DFT results

According to GFN1-xTB (tight binding), trigonal ordered AlP₀.₅As₀.₅ (space group P3m1) (biaxially strained by +2.4% in the (112̄0) plane, cell otherwise fixed) has an energy relative to the unstrained cell of 11.79 meV/atom and a mean in-plane stress, positive in tension of 3.434 GPa.
According to GLLB-SC, rock-salt BaS (space group Fm-3m) (+2% biaxial strain in the (001) plane) (remark: doubtful) has a mean electron effective mass of 0.47 m_e.
According to PET-OMat-S+D3(BJ) (machine-learned potential), CdCl2-type CdBr₂ (uniaxial [112̄0] strain of +3%) has a mean lattice thermal conductivity at 300 K of 1.390 W/(m K), a lattice thermal conductivity across the c axis at 300 K of 1.830 W/(m K), a lattice thermal conductivity along the c axis at 300 K of 0.511 W/(m K) and a mean lattice thermal conductivity at 300 K with a single isotope of each element of 1.394 W/(m K).
Experimentally, AlAg (R-3m) has a volume of 17.18 Å³/atom (diffraction). According to EAM (force field), tetragonal AlAg (space group P4/mmm) has a volume of 16.7 Å³/atom.
According to GGA-PBEsol, cubic CsAu (space group Pm3̄m) (ε_biax = -0.5% in the (001) plane) has a shear modulus (Hill average) of 8.36 GPa, a Young's modulus (Hill average) of 21.33 GPa, an energy relative to the unstrained cell of 0.203 meV/atom, a mean in-plane stress, positive in tension of -0.109 GPa and a Poisson's ratio (Hill average) of 0.276.
At the GGA-PBEsol level, tetragonal HfTaC₂ (space group P4/mmm) (SL with (m, n) = (1, 1)) (remark: doubtful) shows a phonon-limited resistivity at 300 K of 15.0 μΩ cm.
According to PET-OMAD-S (machine-learned potential), MgZnO2 (space group R3m) (remark: without LO-TO splitting) has a highest zone-center phonon frequency of 536 cm-1.
According to PET-OMat-S (machine-learned potential), trigonal AgCuAl (space group P3m1) has a bulk modulus of 107 GPa.
According to r²SCAN, B2NP (space group P-4m2) has a mean electron effective mass of 0.32 m_e.
According to GGA-PBEsol, rock-salt LiCl (space group Fm-3m) (at 2 GPa) (remark: doubtful) has a mean lattice thermal conductivity at 300 K of 7.393 W/(m K) and a mean lattice thermal conductivity at 300 K with a single isotope of each element of 7.620 W/(m K).
According to GGA-PBEsol, Al3InP4 (space group P-43m) has a mean lattice thermal conductivity at 300 K of 29.52 W/(m K) and a mean lattice thermal conductivity at 300 K with a single isotope of each element of 29.59 W/(m K).
At the HSE06@PBE level, tetragonal GaAl₂P₂As (space group I4̄m2) shows a calculated band gap of 2.20 eV.